{"compound": "GaN (gallium mononitride)", "system": "sheared by +4.5% between the [1-100] and [11-20] axes", "method": "PBEsol+D4", "calculated minimum direct energy gap [eV]": 1.837, "expt.": "unstrained GaN (2H, P63mc): band gap 3.44 eV (direct)"}
{"compound": "monoclinic CO2 (carbon dioxide)", "space_group": "#5", "method": "PBEsol", "static dielectric constant ε0": 5.6, "expt.": "CO2 (Pa-3): static permittivity 2.12 (polycrystal, 96% dense, time-domain reflectometry)"}
{"compound": "cubic SrLaPdIn", "space_group": "#216", "method": "PET-MAD-S 1.6 (machine-learned potential)", "heat of formation [eV atom⁻¹]": -0.55}
{"compound": "cubic ordered Ti0.5Hf0.5Cr2", "space_group": "#216", "method": "PBEsol+DMFT", "calculated band gap Eg [eV]": 0.00}
{"compound": "trigonal TiSnTaSe6", "space_group": "#156", "system": "+2% biaxial (10-10) strain at constant perpendicular cell length", "method": "rev-vdW-DF2", "N(E) within ~0.2 eV of EF [states/eV per atom]": 0.379}
{"compound": "half-Heusler NaCdAs", "method": "SOGGA", "heat of formation [eV atom⁻¹]": -0.28}
{"compound": "tetragonal TaV3P2", "space_group": "#107", "method": "LDA", "remark": "doubtful: it includes the strain energy of another functional's geometry", "heat of formation [eV atom⁻¹]": -0.79}
{"compound": "orthorhombic ScYPt2", "space_group": "#38", "method": "r2SCAN", "heat of formation [eV atom⁻¹]": -1.30}
{"compound": "tetragonal LiLa2AuO2Te2", "space_group": "#115", "system": "(001) in-plane biaxial strain of +0.75%", "method": "MS-B86bl", "strain energy Es [meV per atom]": 0.596, "average in-plane normal stress (+ tensile, − compressive) [GPa]": 0.819}
{"compound": "orthorhombic Li2HgGeS2Te2", "space_group": "#42", "method": "MACE-MPA-0 (machine-learned potential)", "heat of formation [eV atom⁻¹]": -0.57}
{"compound": "tetragonal LaPd2B2C", "space_group": "#139", "method": "PBEsol", "N(E) within ~0.2 eV of EF [states/eV per atom]": 0.372, "direction-averaged ωp [eV]": 4.788, "unscreened plasma energy in the basal plane [eV]": 4.971, "unscreened plasma frequency along c [eV]": 4.399, "direction-averaged ρλ [10⁻¹⁶ Ω m²]": 12.56, "in-plane ρλ product [10⁻¹⁶ Ω m²]": 11.21}
{"compound": "tetragonal PdAuAgIn", "space_group": "#119", "method": "AM05", "volume [Å3/atom]": 16.9}
{"compound": "In4PAsSb2", "space_group": "Cm", "method": "PBEsol", "calculated band gap Eg [eV]": 0.00}
{"compound": "fluorite-type cobalt disilicide", "space_group": "#225", "method": "PBEsol", "lowest q = 0 optical phonon frequency ν_opt (minus sign if imaginary) [cm-1]": 340.1}
{"compound": "wurtzite ZnTe", "space_group": "P63mc", "system": "-1.5% uniaxial strain along [11-20]", "method": "PBEsol", "strain energy Es [meV per atom]": 1.395, "uniaxial stress (tension positive) [GPa]": -1.016}
{"compound": "rhombohedral ordered In0.4Al0.6As0.4Sb0.6", "space_group": "#160", "system": "(0001) in-plane biaxial strain of -3%", "method": "r2SCAN", "lowest q = 0 optical phonon frequency ν_opt (minus sign if imaginary) [cm-1]": 34.56}
{"compound": "orthorhombic HfNi5", "space_group": "#65", "system": "(100) in-plane biaxial strain of +1.5%", "method": "HISS", "volume [Å3/atom]": 11.9}
{"compound": "orthorhombic ordered Zr0.5Ti0.5N", "space_group": "#59", "method": "PBEsol", "remark": "without LO-TO splitting", "highest-frequency Γ mode without LO–TO splitting [cm-1]": 559}
{"compound": "rhombohedral Zn2TiGeO6", "space_group": "#146", "method": "RPA@r²SCAN", "excess enthalpy over a mechanical mixture of R3c ZnTiO3 and R3c ZnGeO3 [meV per atom]": -2.790}
{"compound": "Ti3Mo2WGe2Si", "space_group": "Amm2", "method": "HISS", "volume [Å3/atom]": 15.1}
{"compound": "GaAlNAs", "space_group": "P3m1", "system": "at 3 GPa", "method": "r2SCAN", "volume [Å3/atom]": 16.1}
{"compound": "monoclinic Y4S2TeSeH4", "space_group": "#12", "method": "r2SCAN", "average of the 3 shortest interatomic distances from the Y site [angstrom]": 2.220}
{"compound": "tetragonal Ir5Ni", "space_group": "#123", "method": "PBEsol", "N(E) within ~0.4 eV of EF [states/eV per atom]": 1.090, "maximum phonon frequency at Γ (simulation cell) [cm-1]": 253.8}
{"compound": "PbHg2ZnS4", "space_group": "Pmm2", "method": "r2SCAN", "electron effective mass [m0]": 0.26}
{"compound": "tetragonal SrCa2Cd", "space_group": "#99", "method": "PET-OMat-S (machine-learned potential)", "elastic constant C44 [GPa]": 15.25, "Poisson's ratio (Voigt–Reuss–Hill average)": 0.251, "polycrystalline longitudinal sound velocity [km/s]": 3.260, "polycrystalline transverse sound velocity [km/s]": 1.880, "ΘD (elastic) [K]": 184.7}
{"compound": "rhombohedral LaFeO3", "space_group": "R-3c", "system": "-2% uniaxial strain along [0001]", "method": "PBEsol", "remark": "doubtful", "strain energy Es [meV per atom]": 3.049, "uniaxial stress (tension positive) [GPa]": -4.339}
{"compound": "orthorhombic TiSi3C4", "space_group": "#38", "system": "uniaxial [010] strain of +2.25%", "method": "PET-OMAD-S (machine-learned potential)", "volume [Å3/atom]": 11.1}
{"compound": "ScHfN", "space_group": "P-6m2", "method": "r2SCAN", "N(E) within ~0.2 eV of EF [states/eV per atom]": 0.346}
{"compound": "tetragonal CuPO4", "space_group": "#82", "method": "WC", "calculated band gap Eg [eV]": 0.32}
{"compound": "orthorhombic ordered In0.5Ga0.5S", "space_group": "#31", "method": "PBEsol", "remark": "doubtful: it relaxed to a cell whose proportions differ from the given one's by over 8%", "calculated band gap Eg [eV]": 1.25}
{"compound": "monoclinic ordered Ba0.5Ca0.5AgAs0.75P0.25", "space_group": "#8", "method": "PET-MAD-S 1.6 (machine-learned potential)", "GH [GPa]": 31.75, "Young's modulus (Voigt–Reuss–Hill average) [GPa]": 79.94, "maximum phonon frequency at Γ (simulation cell) [cm-1]": 247.7, "excess enthalpy over a mechanical mixture of P-3m1 BaCaAg2As2 and P-3m1 BaCaAg2P2 [meV per atom]": 2.034, "Poisson's ratio (Voigt–Reuss–Hill average)": 0.259, "polycrystalline longitudinal sound velocity [km/s]": 4.073}
{"compound": "tetragonal SrCuCl4", "space_group": "#140", "method": "LDA", "remark": "not the ground state; doubtful: it includes the strain energy of another functional's geometry", "heat of formation [eV atom⁻¹]": -1.63}